Simulation summary

[HSE12s] In4P3Sb, (11-20) film, about 11 Å thick ({110} on the underlying cubic axes), with As for the outermost Sb: ionization potential = 5.28 eV
[HSE06] Ruddlesden-Popper Sr3Fe2O6 (remark: not the ground state): largest spin moment on one atom = 3.996 μB
[r²SCAN+rVV10] In2Ga3P5 (space group I-4m2), V_In^{0} defect, 30-atom cell, from the pure elements: defect formation energy = 4.30 eV
[r2SCAN] Co3NiCu3 (space group Imm2): volume = 11.0 Å³ per atom
[DD-RSH-CAM+SOC] Ga4P3Sb (space group Amm2): calculated widest gap near the Fermi level = 0.698 eV, calculated gap between filled and empty levels = 0.698 eV
[PBEsol] TiCoAl2 (11-20) surface (space group R-3m), 8.3 Å film: density of states within about 0.2 eV of the Fermi level = 1.022 states/eV per atom, spin polarisation near the Fermi level = -14.85 %, largest spin moment on one atom = 1.042 μB
[HSE06] BaCuAs (space group I41md), (110) surface, 9.4 Å film: ionization potential = 3.63 eV
[HSE06] LaTl5Te4 (110) surface (space group C2/m), 8.9 Å film: calculated smallest direct gap = 1.798 eV
[LDA] pyrite-type MgSe2 (space group Pa-3), I substituting for Se, 1 in 16: net spin moment of the cell = 1 μB, largest spin moment on one atom = 0.526 μB
[EAM (force field)] Pd2CuAl3 (space group P-3m1): volume = 15.5 Å³ per atom
[AM05] In4Ga3P6As (space group Cm): calculated widest gap near the Fermi level = 0.293 eV, calculated gap between filled and empty levels = 0.293 eV
[r2SCAN] RuPd3SiGe3 (space group Pm): calculated band gap = 0.00 eV
[r2SCAN] Ta5Sb4 (space group I4/m), (001) surface, 3.5 Å film: mean distance to the nearest neighbour = 2.681 Å, distance between the film's outermost nuclei = 3.004 Å, shortest distance between two atoms = 2.626 Å
[TASK] ZrTiSe2Te2 (space group P2/m), 2D sheet, 3 layers: density of states within about 0.2 eV of the Fermi level = 0.158 states/eV per atom
[MS1] Ti3Te, (111) thin film, about 7 Å thick: work function = 3.78 eV
[r²SCAN+D3(BJ)] Hf3TiS4Se4 (space group Pm), 2D sheet, 2 layers (remark: doubtful): mean electron mass = 0.53 electron masses
[r2SCAN] CaPdGa2Ge (100) surface (space group I4mm), 8.2 Å film: density of states within about 0.2 eV of the Fermi level = 0.297 states/eV per atom
[HSE06] Ag2Cu7 (space group R-3), (11-20) surface, 4.6 Å film (remark: doubtful: it includes the strain energy of another functional's geometry): surface energy = 1.22 J/m²
[PET-MAD-S 1.6 (machine-learned potential)] Sc4Zn6SiGe (space group Fmm2): energy of formation = -0.54 eV per atom
[HISS] Na2AuCoO4 (space group Amm2), (010) surface, 9.0 Å film (remark: not the ground state): electron affinity = 2.95 eV
[HSE06] ZnAl2Se4 (space group I41/amd), Sn substituting for Al, 1 in 8: calculated widest gap near the Fermi level = 0.944 eV, calculated gap between filled and empty levels = 0.000 eV [expt.: ZnAl2Se4 (I-4): band gap = 3.52 eV (at 13 K, by optical spectroscopy, on a single crystal)]
[PBEsol] BaSr3Se3Te (space group Immm) (remark: doubtful): mean electron mass = 0.36 electron masses
[r²SCAN+rVV10] K2CuVSe4 (space group Fddd), (100) surface, 6.9 Å film (remark: doubtful: the run may have ended in a false, metastable or unconverged electronic or spin state): work function = 4.08 eV
[BEEF-vdW] Ta10W (001) surface (space group C2/m), 18.5 Å film: density of states within about 0.2 eV of the Fermi level = 1.263 states/eV per atom